Computed values

rhombohedral SnPbGe₂ [No. 160], +1% strain applied along the [0001] axis
functional: MACE-MPA-0 (machine-learned potential)
average volume per atom: 30 Å^3/atom

trigonal TaNbN₂ [No. 164], (0001) in-plane biaxial strain of -1.2%
functional: PBE
average volume per atom: 11 Å^3/atom

Cs2RhCl3I3 [R3m]
functional: PBEsol
average volume per atom: 34 Å^3/atom

rhombohedral Ge₅SiC₂ [No. 160]
functional: PBE
average volume per atom: 18 Å^3/atom

tetragonal Fe₁₃Mn₃ [No. 123]
functional: MEAM (force field)
average volume per atom: 12 Å^3/atom

trigonal HfGeTiO₆ [No. 156]
functional: LDA
average volume per atom: 9 Å^3/atom

orthorhombic ScTaO₄ [No. 65]
functional: PBEsol
average volume per atom: 12 Å^3/atom

hexagonal Ti₃AlC₂ [No. 194]
functional: PET-OMAD-S (machine-learned potential)
average volume per atom: 12 Å^3/atom

R-Nb2O5 [C2/m], +0.5% uniaxial strain along [010]
functional: PBEsol
average volume per atom: 14 Å^3/atom
experimental value: unstrained Nb2O5 (C2/m): volume = 14.64 Å³/atom (diffraction)

CuAu-ordered Ga₂AsP, (001) in-plane biaxial strain of -1.5%
functional: GFN1-xTB (tight binding)
average volume per atom: 23 Å^3/atom

Fe2Pt3Ni3 [P4mm]
functional: PET-OMat-S (machine-learned potential)
average volume per atom: 13 Å^3/atom

tetragonal LaYAl₂O₆ [No. 121], -3% strain applied along the [001] axis
functional: MACE-MPA-0 (machine-learned potential)
average volume per atom: 11 Å^3/atom

TaNbCN [P4/mmm], -1.2% biaxial strain in the (100) plane
functional: BLYP
average volume per atom: 11 Å^3/atom

YNbO4 [P21]
functional: PBEsol
average volume per atom: 12 Å^3/atom
experimental value: YNbO4 (C2/c): volume = 12.36 Å³/atom (diffraction)

CuBiO2 [P4mm]
functional: optB88-vdW
average volume per atom: 15 Å^3/atom

ZrGeSi2O8 [C2], C2 order with 50% unlike pairs
functional: MACE-MPA-0+D3(BJ) (machine-learned potential)
average volume per atom: 15 Å^3/atom